{"compound": "wurtzite indium phosphide", "space_group": "P63mc", "system": "(10-10) plane strained biaxially by -3%", "lab value": "InP (P63mc): band gap = 1.42 eV (nanostructure, 300 K, photoluminescence)", "method": "r²SCAN0", "calculated direct band gap [eV]": 2.457}
{"compound": "monoclinic Ga2ZnSe2S2", "space_group": "C2", "method": "r²SCAN", "conduction-band effective mass [m_e]": 0.19}
{"compound": "SrCa2Zr3N6", "space_group": "C2/m", "method": "PET-OMat-S (machine-learned potential)", "V/N [Å³/atom]": 13.9}
{"compound": "tetragonal AlNi2", "space_group": "I4/mcm", "system": "at p = 8 GPa", "method": "LDA", "V/N [Å³/atom]": 11.1}
{"compound": "trigonal Zr2S3Se", "space_group": "P-3m1", "method": "r²SCAN+D3(BJ)", "V/N [Å³/atom]": 23.5}
{"compound": "tetragonal ZrCaP", "space_group": "P4/nmm", "method": "GGA-PBEsol", "remark": "without LO-TO splitting", "maximum zone-center phonon frequency (no LO-TO splitting) [cm⁻¹]": 283}
{"compound": "tetragonal MnCrCaP2", "space_group": "I-4m2", "system": "(100) plane strained biaxially by +1.5%", "method": "r²SCAN", "remark": "doubtful; without LO-TO splitting", "maximum zone-center phonon frequency (no LO-TO splitting) [cm⁻¹]": 380}
{"compound": "PtPd2Cu", "space_group": "Cmmm", "method": "LDA", "V/N [Å³/atom]": 13.7}
{"compound": "orthorhombic Au5Pt", "space_group": "Cmmm", "method": "mBEEF", "calculated bandgap [eV]": 0.00}
{"compound": "trigonal MoTiTaS6", "space_group": "P3m1", "method": "rVV10", "lowest optical-branch frequency at the BZ center (negative for an imaginary mode) [cm⁻¹]": 20.73}
{"compound": "spinel magnesium orthogermanate", "lab value": "Mg2GeO4 (spinel, Fd-3m): optical gap = 5.1 eV (film, spectroscopic ellipsometry)", "method": "WC", "calculated direct band gap [eV]": 3.128}
{"compound": "tetragonal InAg3Ba", "space_group": "I4mm", "method": "r²SCAN+SOC", "V/N [Å³/atom]": 26.2}
{"compound": "trigonal AgScSe2", "space_group": "P3m1", "method": "LDA", "E_f [eV per atom]": -1.06}
{"compound": "trigonal ZrP2O6F2", "space_group": "P-3m1", "method": "HSE06+D3(BJ)", "E_f [eV per atom]": -2.88}
{"compound": "Fr3ScF6", "space_group": "I4/m", "method": "GGA-PBEsol", "calculated bandgap [eV]": 5.70}
{"compound": "orthorhombic ZrSi2C3", "space_group": "Imm2", "system": "uniaxial strain ε = -3% along [010]", "method": "HSE06", "cell length a [Å]": 3.205, "lattice parameter b [Å]": 9.614, "unit-cell parameter c [Å]": 4.658, "ρ_calc [g cm⁻³]": 4.245, "nearest-neighbor distance averaged over all atoms [Å]": 1.921, "shortest bond length from C to its first coordination sphere [Å]": 1.876}